K7(P6O18)(NO3)·H2O (P1): calculated and measured properties

Volume
- calculated, r2SCAN: 14.65 Å³/atom
- expt.: 14.69 Å³/atom (diffraction)